First-principles data

crystal  symmetry  case  observed  theory  remark  result
Ir2TaGa  P4/mmm, no. 123  -  -  r2SCAN  -  shear modulus 128 GPa; Young's modulus 333 GPa
La4Bi2Te  P4/mmm, no. 123  -  -  r²SCAN+rVV10  -  energy of formation -1.11 eV per atom
Pt15HgSi24  P3m1  dilute Hg solute  -  r2SCAN  with the Hg on Si  heat of solution of the dopant 0.48 eV; heat of solution of the dopant at saturation 0.48 eV; change of volume by one atom of the dopant 7.6 Å³; binding energy of the dopant with a vacancy -0.05 eV
(110) Zn3TeS2 surface  I-4m2, no. 119  -  -  r²SCAN+rVV10  -  surface energy 0.65 J/m²
Ba2Ag2Te3  R-3m, no. 166  -  -  r2SCAN  -  density 5.93 g/cm³; energy above competing phases 23 meV/atom; cohesive energy 3.62 eV/atom
Na3AlP2  Ibam, no. 72  -  volume 22.63 Å³/atom (diffraction)  r²SCAN+rVV10  -  volume 21.9 Å³ per atom
Tm2S3  P21/m, no. 11  -  density 6.27 g/cm³ (Ho2S3 type)  r2SCAN  -  density 6.52 g/cm³; energy above competing phases 20 meV/atom
CaPtIn2  Cmcm, no. 63  neutral In vacancy, In-rich  -  r2SCAN  -  defect formation energy 1.80 eV
(112) CoIr3 surface  I4/mmm, no. 139  -  -  r2SCAN  -  adsorption energy of H by r2SCAN -0.548 eV
InGeTe  R-3m, no. 166  -  -  HSE06  -  volume 33.0 Å³ per atom
MgGa2GeN4  I-42m, no. 121  interstitial Cu atom  -  the study of a defect (r²SCAN, against HSE06's band edges)  -  defect's formation energy in mid-gap, under the growth that favours it 3.61 eV; interstitial's formation energy in mid-gap, from its element 3.56 eV
PdSe2  C2/c, no. 15  interstitial Ag atom  -  a hydrogen-like model (on r²SCAN's band mass)  a hydrogen-like estimate  defect's donor level, below the conduction-band bottom 0.01 eV; defect's deepest level, from the nearer band edge 0.01 eV
CdSnBr4  C2/m, no. 12  -  -  r²SCAN+U, scaled to measurement  -  energy of Mn²⁺'s emission from r2SCAN+U 1.93 eV
(101) LiSrYS3 surface  Pnma, no. 62  -  -  r2SCAN  -  surface energy 0.50 J/m²
Tl2Nb3Se6  P-62m, no. 189  -  -  r2SCAN  -  bulk modulus 55 GPa
Mg2HgSe3  Cc, no. 9  -  -  r²SCAN+rVV10  -  density 4.99 g/cm³; energy above competing phases 33 meV/atom; cohesive energy 3.11 eV/atom
K3CuS2  R-3c  -  -  an optimally tuned hybrid (PBE-based, with a spin-orbit correction)  -  calculated excess of the least direct gap over the band gap, by the optimally tuned hybrid 0.10 eV
Ta54N  P4/mmm  no spin  -  r2SCAN  -  volume 17.8 Å³ per atom
TaNb6Sb  Pm-3, no. 200  -  -  r2SCAN  -  density 9.69 g/cm³; energy above competing phases -12 meV/atom; cohesive energy 6.31 eV/atom; states at Fermi level 0.44 per eV per atom
(20-1) Zr4Zn2O surface  C2/m, no. 12  -  -  r2SCAN  -  surface energy 1.59 J/m²
(010) NaGaCl4 surface  P212121, no. 19  -  -  r²SCAN+rVV10  -  surface energy 0.25 J/m²
Zr6CN3  R3, no. 146  -  -  r2SCAN  -  shear modulus 111 GPa; Young's modulus 280 GPa
MgFeIr  Imma  neutral Fe vacancy  -  r2SCAN  -  change of the net moment by a vacancy 3.61 μB
GdGaAl  P-6m2, no. 187  -  -  r2SCAN  -  largest atomic moment 7.20 μB; magnetisation 0.00 T; size of the spin polarisation at Fermi level 0.00 %; lead of parallel spins over the best other order -13 meV per magnetic atom